[DFT-r2SCAN] Cr3ZnB (space group Cmcm, no. 63): V/N = 11 Å^3/atom
[DFT-r2SCAN] Ca3Mg2As2S2 (space group C2/m, no. 12): V/N = 23 Å^3/atom
[r²SCAN+U] KNiO2 (space group P21/c, no. 14): V/N = 12 Å^3/atom
[DFT-r2SCAN] Ca2La3Ge5 (space group P-1, no. 2): V/N = 27 Å^3/atom
[DFT-r2SCAN] LiNbO3-type FeScO3 (space group R3c): V/N = 11 Å^3/atom
[r²SCAN+rVV10] Ni2ZrS4 (space group Cmmm): V/N = 17 Å^3/atom
[r²SCAN+rVV10] MgSb5 (space group P-3m1, no. 164): V/N = 28 Å^3/atom
[r²SCAN+rVV10] lanthanum oxyselenide (La2O2Se) (space group I4/mmm, no. 139): V/N = 20 Å^3/atom [experimental value: La2O2Se (P-3m1): volume = 20.44 Å³/atom (diffraction)]